{"compound": "Fe7Mn", "space_group": "I4/mmm, no. 139", "method": "r²SCAN", "magnetic moment [μ_B/atom]": 2.79}
{"compound": "UNi2K2S4", "space_group": "C2/m, no. 12", "method": "r²SCAN", "magnetic moment [μ_B/atom]": 0.00}
{"compound": "NpPbNaCl6", "space_group": "P-31c, no. 163", "method": "r²SCAN+rVV10", "magnetic moment [μ_B/atom]": 0.00}
{"compound": "Ba6As3O2", "space_group": "I4/mmm, no. 139", "method": "r²SCAN+rVV10", "magnetic moment [μ_B/atom]": 0.00}
{"compound": "Bi2NiMnO6", "space_group": "R3", "method": "r²SCAN+U", "magnetic moment [μ_B/atom]": 0.50, "lab value": "Bi2NiMnO6 (monoclinic rock-salt ordered double perovskite, C2): saturation moment per atom 0.41 μB (ceramic, 5 K, SQUID magnetometry)"}
{"compound": "MnLiBr4", "space_group": "P-1, no. 2", "method": "r²SCAN+U+rVV10", "magnetic moment [μ_B/atom]": 0.00}
{"compound": "ordered Rb0.5K0.5OsO4", "space_group": "I-4m2, no. 119", "method": "r²SCAN", "magnetic moment [μ_B/atom]": 0.17}
{"compound": "Pd12FeSb3", "space_group": "P4/mmm, no. 123", "method": "r²SCAN", "magnetic moment [μ_B/atom]": 0.25}
{"compound": "Ra2Mn3Sb2O2", "space_group": "I4/mmm", "method": "r²SCAN", "magnetic moment [μ_B/atom]": 0.00}
{"compound": "CuCaO2", "space_group": "P21/m, no. 11", "method": "r²SCAN", "magnetic moment [μ_B/atom]": 0.00}
{"compound": "HfNi12Ga3", "space_group": "P4/mmm", "method": "r²SCAN", "magnetic moment [μ_B/atom]": 0.16}
{"compound": "Fe9Ti2Zr", "space_group": "R-3m, no. 166", "method": "r²SCAN", "magnetic moment [μ_B/atom]": 1.46}
{"compound": "Ir5CrV2", "space_group": "Pbam, no. 55", "method": "r²SCAN", "magnetic moment [μ_B/atom]": 0.00}
{"compound": "Al4Fe3", "space_group": "C2/m, no. 12", "method": "r²SCAN", "magnetic moment [μ_B/atom]": 0.00}
{"compound": "Al2CuIr2MnZr2", "space_group": "P-4m2, no. 115", "method": "r²SCAN", "magnetic moment [μ_B/atom]": 0.00}
{"compound": "Rh2PdSn", "space_group": "I4/mmm", "method": "r²SCAN", "magnetic moment [μ_B/atom]": 0.17}
{"compound": "Ga3Ru4Mn", "space_group": "I4/mmm, no. 139", "method": "r²SCAN", "magnetic moment [μ_B/atom]": 0.00}
{"compound": "Eu4AsSe3", "space_group": "I4/mmm, no. 139", "method": "r²SCAN+rVV10", "magnetic moment [μ_B/atom]": 3.38}
{"compound": "Ce2PS", "space_group": "I41/amd, no. 141", "method": "r²SCAN", "magnetic moment [μ_B/atom]": 0.00}
{"compound": "TiNbVSn", "space_group": "F-43m", "method": "r²SCAN", "magnetic moment [μ_B/atom]": 0.00}
{"compound": "Ra3MnNb2O9", "space_group": "P-3m1", "method": "r²SCAN+U", "magnetic moment [μ_B/atom]": 0.00}
{"compound": "NpPdKTe3", "space_group": "P21/m, no. 11", "method": "r²SCAN+rVV10", "magnetic moment [μ_B/atom]": 0.00}
{"compound": "Ru3UB2", "space_group": "P6/mmm, no. 191", "method": "r²SCAN", "magnetic moment [μ_B/atom]": 0.22}
{"compound": "PtRhNi", "space_group": "Cmcm, no. 63", "method": "r²SCAN", "magnetic moment [μ_B/atom]": 0.74}